At the evGW@r2SCAN level, 2H-WSe2 [P6_3/mmc, no. 194] shows a calculated minimum vertical band gap of 2.092 eV. In experiments on it, the smallest direct gap is 1.62 eV (300 K, piezoreflectance).
According to r2SCAN+D3(BJ), AuAsS2 [Cm] has an atomic volume of 22.6 Å^3/atom.
According to HSE, BiMnLaO6 [P312, no. 149] (remark: not the ground state) has an atomic volume of 13.7 Å^3/atom.
At the GGA-PBEsol level, Ga3AlAs2Bi2 [P3m1, no. 156] shows a lowest zone-center optical phonon frequency (negative if imaginary) of 23.50 cm⁻¹.
At the HSE06+BSE level, LiNa3Cl3Br [P4/mmm, no. 123] shows a binding energy E_b of the lowest-energy direct exciton of 0.787 eV, a spectral position of the lowest-energy bright exciton of 5.569 eV and an index of refraction n at a wavelength of 589 nm accounting for electron-hole attraction of 1.810.
At the r2SCAN+SOC level, B19 PtTi [Pmma, no. 51] shows an atomic volume of 15.4 Å^3/atom. Experiment gives PtTi (Pm-3m) a volume of 16.26 Å³/atom (diffraction).
According to r²SCAN, TiZnCs2Te4 [I-42m, no. 121] has a conduction-band effective mass of 1.25 m₀.
At the PET-OMat-S (machine-learned potential) level, half-Heusler BiIrHf shows a compression modulus of 128 GPa.
According to HSE, YAl3 [Pm-3m, no. 221] (keeping the Mg3Y lattice) has a lowest zone-center optical phonon frequency (negative if imaginary) of 55.06 cm⁻¹.
According to MS2, BaCaTiSnO6 [F-43m] (remark: doubtful) has a conduction-band effective mass of 3.36 m₀.
At the HSE12 level, Al2AuBa2 [R-3m, no. 166] shows an atomic volume of 35.6 Å^3/atom.
According to r²SCAN, CrSnO2 [P63/mmc] (+0.75% biaxial strain in the (11-20) plane) has a calculated VBM–CBM gap of 0.00 eV.
At the WC level, SnTe [R3m] shows an atomic volume of 31.2 Å^3/atom. In the lab, SnTe (Fm-3m) shows a volume of 31.11 Å³/atom (diffraction).
According to SOGGA11, Cu4As [I4/m, no. 87] has a compression modulus of 134 GPa.
At the MVS level, CuBaAs2 [Cmcm, no. 63] (keeping the BaPdAs2 lattice) shows an electronic density of states near the Fermi level (within about 0.2 eV) of 0.281 states/eV per atom.
According to GGA-PBEsol, Cu4AgHf [F-43m, no. 216] has an electronic density of states near the Fermi level (within about 0.2 eV) of 0.537 states/eV per atom, a VRH shear modulus G of 75.23 GPa, a polycrystalline Young's modulus (Hill) of 195.7 GPa, a second-order elastic constant C11 of 250.6 GPa, a second-order elastic constant C12 of 119.7 GPa and a second-order elastic constant C44 of 82.55 GPa.
According to GGA-PBEsol, Zr3C2 [P-3m1, no. 164] (-0.75% isotropic strain within the (11-20) plane) has an atomic volume of 15.1 Å^3/atom.
At the GGA-PBEsol level, CdKSb [P6_3/mmc, no. 194] shows a compression modulus of 24 GPa.
At the LDA level, RuIr3 [Cmmm] shows an electronic density of states near the Fermi level (within about 0.2 eV) of 0.853 states/eV per atom and a Fermi-surface average of v_F of 7.027 10⁵ m/s.
At the LAK level, RbHgBiBr3Cl3 [P1] (remark: doubtful: it includes the strain energy of another functional's geometry) shows an enthalpy of mixing ΔH_mix from the P312 end members RbHgBiBr6 and RbHgBiCl6 of -7.117 meV atom⁻¹.
At the rigid-ion Morse (force field) level, Sr4SiGeO8 [F222, no. 22] (shear strain of +1.5% between the [100] and [001] directions) shows an E(ε) − E(0) of 0.290 meV atom⁻¹ and a τ of 0.382 GPa.
At the GGA-PBEsol level, Ti3VC2Sn2 [P3m1, no. 156] (remark: without LO-TO splitting) shows a highest phonon wavenumber at q = 0 (without LO–TO splitting) of 657 cm⁻¹.
At the r²SCAN level, Mg2Cd3S4Se [Imm2] (+1.5% biaxial strain in the (001) plane, other dimensions held) shows a lowest zone-center optical phonon frequency (negative if imaginary) of 42.85 cm⁻¹, a ⟨ε_∞⟩ of 4.844 and an isotropically averaged refractive index n(λ → ∞) of 2.201.
At the GGA-PBEsol level, AlMo2TiN4 [P3m1, no. 156] shows a lowest zone-center optical phonon frequency (negative if imaginary) of 79.75 cm⁻¹.
At the HSE level, YPtAs [P63mc] shows a formation enthalpy of -1.45 eV per atom.
According to PBEsol+D3, Cd3Hg3Se5Te [P3m1] has a calculated VBM–CBM gap of 0.00 eV.
According to r2SCAN+D3(BJ), AuLa2LiO2Te2 [P-4m2, no. 115] has a static relative permittivity of 19.3.
According to rev-vdW-DF2, Au3W2Nb [P4/mmm, no. 123] (keeping the NbW2Ir3 lattice) has a calculated VBM–CBM gap of 0.00 eV.
At the GGA-PBEsol level, AlCu3S4 [I-42m, no. 121] (uniaxial strain ∥ [001]: +0.75%) shows an atomic volume of 17.5 Å^3/atom.
At the HSE level, Ti2CS [R3m] (on the lattice of Hf2CS) shows a Fermi-surface average of v_F of 3.211 10⁵ m/s.
According to SCAN, CuSrSb [P-6m2, no. 187] has an electronic density of states near the Fermi level (within about 0.2 eV) of 0.254 states/eV per atom and a Fermi-surface average of v_F of 3.837 10⁵ m/s.
According to GGA-PBEsol, Co2MnLu2 [Immm, no. 71] (keeping the Y2MnCo2 lattice) (remark: without LO-TO splitting) has a highest phonon wavenumber at q = 0 (without LO–TO splitting) of 218 cm⁻¹.